Calculations on Ge2SeTe (space group Cm) (Cm-ordered, unlike-pair fraction 56%) with DFT-PBEsol yield an energy relative to the Cm order with 39% unlike pairs of -0.206 meV/atom.

Calculations on Pd2GeSi (space group P4/mmm) (under 8 GPa pressure) with rSCAN yield a volume of 14.2 Å³ per atom.

With PET-MAD-S 1.6 (machine-learned potential), we obtain for Zr3Ge3N8 (space group R3) (+1% biaxial strain parallel to (0001)) an energy relative to the unstrained cell of 1.954 meV/atom and a mean in-plane stress, positive in tension of 2.147 GPa.

Calculations on Cs2HgF4 (space group I4/mmm) (under 2 GPa pressure) with DFT (r2SCAN) yield a lattice constant a of 4.563 Å, a lattice constant c of 14.37 Å, a density of 6.021 g/cm³, a mean distance to the nearest neighbour of 2.434 Å and a mean distance from the Cs site to its first shell of neighbours of 2.840 Å. In experiments on Cs2HgF4 (I4/mmm) at ambient pressure, a = 4.625 Å (single crystal, single-crystal diffraction).